First-principles data

* rhombohedral bismuth triiodide [R-3], isolated sheet, 2 ML: HSE06 theoretical band-gap energy 3.16 eV; vs expt.: BiI3 (6-layer polytype, R-3): band gap 2.8 eV (film, 1 layer, scanning tunnelling spectroscopy)
* GeSiN₂O(010) [Cc], 8.6 Å thick layer: HSE06@PBE theoretical band-gap energy 3.61 eV
* ordered In₀.₅Al₀.₅N(110) [I-42d], 10.0 Å thick layer: HSE06@PBE theoretical band-gap energy 2.09 eV; vs expt.: In0.5Al0.5N (alloy, wurtzite, P63mc): optical gap 2.56 eV (film, sputtered on sapphire, degenerate n-type 10^20-10^21 cm-3, Burstein-Moss shifted)
* ZnK₄P₂(11-20) [R-3m], 5.7 Å thick layer: HSE06@PBE theoretical band-gap energy 1.12 eV
* InAuTe₂(11-20) [P3m1], 6.9 Å thick layer: LDA theoretical band-gap energy 0.80 eV
* ordered W₀.₅Mo₀.₅Te₂ [C2/m], isolated sheet, 2 ML: PBE theoretical band-gap energy 0.99 eV
* MoSeTe [P6₃mc]: LDA (VWN) theoretical band-gap energy 0.53 eV
* SnHfO₄(100) [P-42₁m], 7.3 Å thick layer: PBE theoretical band-gap energy 2.28 eV
* alpha-gallium fluoride: PW91 theoretical band-gap energy 4.69 eV; vs expt.: band gap 9.8 eV
* AlSb [F-43m]: GW (G0W0@PBE) theoretical band-gap energy 1.68 eV; vs expt.: band gap 1.6 eV (zincblende, 0 K)
* CrSBr (chromium sulfide bromide) [Pmmn], isolated sheet, 2 ML: HSE06 theoretical band-gap energy 1.83 eV; vs expt.: CrSBr (Pmmn): optical gap 1.32 eV (film, 15 layers, 4 K, micro-photoluminescence)
* sphalerite (zinc sulphide), (110) surface plane, 5.7 Å thick layer: PBE0@PBE theoretical band-gap energy 4.15 eV; vs expt.: bulk ZnS (cubic, F-43m): band gap 3.67 eV (298 K)
* β-GaS [P63/mmc], sheet, 2 layers: HSE06@PBE theoretical band-gap energy 2.81 eV; vs expt.: GaS (hexagonal layered, P63/mmc): optical gap 3.02 eV (few layers, film, 2 layers, UV-visible absorption spectroscopy)
* Na₂KSbS₄(001) [I-42m], 11.7 Å thick layer: r2SCAN theoretical band-gap energy 2.74 eV
* BiSbSTe₂ [C2/m], isolated sheet, 2 ML: PBE+D3 theoretical band-gap energy 0.60 eV
* ReVSi₄, (100) thin film, ~8 Å thick ({001} of the parent tetragonal lattice), outermost Si replaced by Ge: vdW-DF-cx theoretical band-gap energy 0.00 eV
* HfZr3O8 [P-42m]: HSE06@PBE theoretical band-gap energy 6.15 eV
* Nb₂CN(11-20) [R-3m], 4.7 Å thick layer: PBE theoretical band-gap energy 0.00 eV
* Ti2CrN3 [P-3m1]: PBEsol theoretical band-gap energy 0.00 eV
* Cd₃ZnTeSe₃ [R3m]: r2SCAN+D3(BJ) theoretical band-gap energy 1.09 eV
* greenockite (cadmium sulphide): HSEsol theoretical band-gap energy 2.04 eV; vs expt.: band gap 2.42 eV
* pyrite-type palladium disulfide [Pa-3]: PBE theoretical band-gap energy 0.00 eV; vs expt.: PdS2 (Pbca): band gap 0.8 eV (powder, upper end of quoted experimental range 0.7-0.8 eV)
* CdMgSSe(11-20) [P3m1], 8.4 Å thick layer: HSE06@PBE theoretical band-gap energy 2.94 eV
* BAs (boron arsenide) [P6₃/mmc]: r2SCAN+rVV10 (remark: doubtful: so small a gap may close between the k-points) theoretical band-gap energy 0.06 eV; vs expt.: BAs (cubic (zinc blende), F-43m): band gap 1.82 eV (single crystal, 300 K, UV-visible absorption)
* ordered W₀.₅Mo₀.₅S₂ [Cm]: HSE06 theoretical band-gap energy 1.38 eV; vs expt.: W0.5Mo0.5S2 (alloy, P63/mmc): band gap 1.4 eV (photoluminescence at ambient conditions)
* ordered Hf₀.₅Zr₀.₅O₂(110) [I4₁/a], 7.1 Å thick layer: PBEsol theoretical band-gap energy 3.56 eV
* orthorhombic cesium lead bromide: HSE06 theoretical band-gap energy 3.70 eV
* Hf3Se5S, sheet: HSE06@PBE theoretical band-gap energy 1.71 eV
* SnSi₂(010) [Imm2], slab thickness 6.2 Å, H-passivated: HSE06@PBE theoretical band-gap energy 1.71 eV
* Ta₂PdN₃Br₃ [Cm], isolated sheet, 1L: r2SCAN+rVV10 theoretical band-gap energy 1.09 eV
* zinc-blende aluminum phosphide(110) [F-43m], 9.7 Å thick layer: LDA theoretical band-gap energy 0.92 eV; vs expt.: bulk AlP (zincblende, F-43m): band gap 2.45 eV (298 K, indirect)
* Ni₂CoFe₅(010) [Cmm2], 9.6 Å thick layer: vdW-DF-cx theoretical band-gap energy 0.00 eV